DFT results

[PET-OMAD-S+D3(BJ) (machine-learned potential)] Al4Se3S (P3m1), -0.5% uniaxial strain along [11-20]: volume per atom = 22.6 Å3/atom
[DFT-PBEsol] Na2Mn2AsSb (P4mm), biaxial ε∥ = -1.5%, (001) plane: strain along the (001) plane normal = 1.143 %
[DFT-PBE] half-Heusler TiCoSb (F-43m), biaxial ε∥ = +1.2%, (111) plane: strain-induced change in total energy = 3.472 meV/atom, ⟨σ∥⟩ (tension positive) = 2.864 GPa
[DFT-PBEsol] ordered Ge0.75Sn0.25 (P3m1): lowest zone-centre optic mode frequency (negative when imaginary) = 39.05 cm^-1
[DFT-r2SCAN] HfSiO4 (P-6m2), +2% biaxial (10-10) strain at constant perpendicular cell length: strain-induced change in total energy = 13.61 meV/atom, ⟨σ∥⟩ (tension positive) = 4.591 GPa
[DFT-PBEsol] GaAlO3 (R-3c): electron effective mass = 0.31 m₀
[HSE06@PBE] ordered Sr0.25Ca0.75F2 (Pm-3m), uniaxial strain ∥ [111]: +2%: calculated band-gap energy = 9.27 eV
[DFT-PBEsol] CoFe3 (P4/mmm), biaxial ε∥ = +0.75%, (001) plane: magnetic moment per atom = 2.28 μB/atom [measured: unstrained CoFe3 (phase not stated): saturation moment per atom = 2.5 μB (approximate peak value of Fe-Co alloys near this composition)]
[GW (G0W0@PBE)] ordered Sc0.5In0.5N (R-3m): calculated direct gap Eg,dir = 3.028 eV
[r2SCAN+rVV10] PdFe (Pm-3m) (remark: not the ground state): magnetic moment per atom = 1.80 μB/atom [measured: PdFe (alloy, Fm-3m): saturation moment per atom = 1.685 μB (magnetic induction)]
[PET-MAD-S 1.6 (machine-learned potential)] Cd8SSe3Te4 (C2/m): volume per atom = 25.1 Å3/atom
[PBE+U] NaTlNiO2 (P21/c): magnetic moment per atom = 0.00 μB/atom
[DFT-PBEsol] ordered ZnS0.5Se0.5 (P3m1), biaxial ε∥ = -1.5%, (0001) plane: calculated direct gap Eg,dir = 1.385 eV
[DFT (LDA)] half-Heusler LiMgBi (F-43m): formation energy from the elements = -0.48 eV atom⁻¹
[DFT-PBEsol] Ag3Bi3AuSb (Pmm2): DOS within ~0.2 eV of EF = 0.353 states/eV per atom
[DFT-r2SCAN] YOI (P4/nmm): direction-averaged hole mass mh (harmonic mean) = 0.657 m₀
[DFT (LDA)] ordered Hf0.5Zr0.5S2, isolated sheet: E_vac − E_CBM = 5.51 eV
[DFT-r2SCAN] ordered Ta0.75Nb0.25C (Pm-3m): volume per atom = 11.2 Å3/atom
[DFT-PBE] ScInGe (F-43m): lowest zone-centre optic mode frequency (negative when imaginary) = 95.87 cm^-1
[PET-OMat-S+D3(BJ) (machine-learned potential)] WS2 (P6_3/mmc), +3.6% biaxial (0001) strain at constant perpendicular cell length: lowest zone-centre optic mode frequency (negative when imaginary) = 19.70 cm^-1
[DFT-PBEsol] MgAl2 (Fd-3m), -0.75% biaxial strain in the (001) plane: lowest zone-centre optic mode frequency (negative when imaginary) = 113.2 cm^-1
[SevenNet-l3i5 (machine-learned potential)] CsCl-type CoFe, under uniaxial strain of +2.4% in the [001] direction, other dimensions fixed: strain-induced change in total energy = 2.022 meV/atom, uniaxial stress σ (positive in tension) = 2.704 GPa
[GFN1-xTB (tight binding)] GeSi4C4Sn (P3m1), -1.6% biaxial strain in the (11-20) plane: DOS within ~0.2 eV of EF = 0.103 states/eV per atom, strain-induced change in total energy = 7.298 meV/atom, ⟨σ∥⟩ (tension positive) = -5.586 GPa
[MACE-MPA-0 (machine-learned potential)] ordered Ta0.75Nb0.25Ru (I4/mmm): lowest zone-centre optic mode frequency (negative when imaginary) = 67.60 cm^-1
[HSE06@PBE] CdZn5S3Se3 (P3m1), under +2.25% shear between [1-100] and [11-20]: calculated band-gap energy = 2.04 eV
[DFT-r2SCAN] CaPb2 (P6_3/mmc): DOS within ~0.2 eV of EF = 0.377 states/eV per atom
[DFT-PBEsol] RbLaSn2O6 (P4/mmm), +1.5% biaxial (100) strain at constant perpendicular cell length: mean NN distance = 2.217 Å, shortest center-to-vertex distance in the Rb coordination polyhedron = 2.899 Å, maximum first-shell bond length around rubidium = 3.157 Å
[MACE-MPA-0+D3(BJ) (machine-learned potential)] Ga5P2As2Sb (R3m): formation energy from the elements = -0.28 eV atom⁻¹
[DFT-PBE] TaMoSe3Te (P3m1) (remark: doubtful): magnetic moment per atom = 0.00 μB/atom
[DFT-PBE] Zr2OsCu (P4/mmm): volume per atom = 17.6 Å3/atom
[DFT-r2SCAN] Sr2In2AlPb (P3m1), uniaxial strain ∥ [1-100]: +1.2%: DOS within ~0.2 eV of EF = 0.495 states/eV per atom
[PET-OMat-S+D3(BJ) (machine-learned potential)] Cs2PbGeI6 (Fm-3m): incompressibility = 20 GPa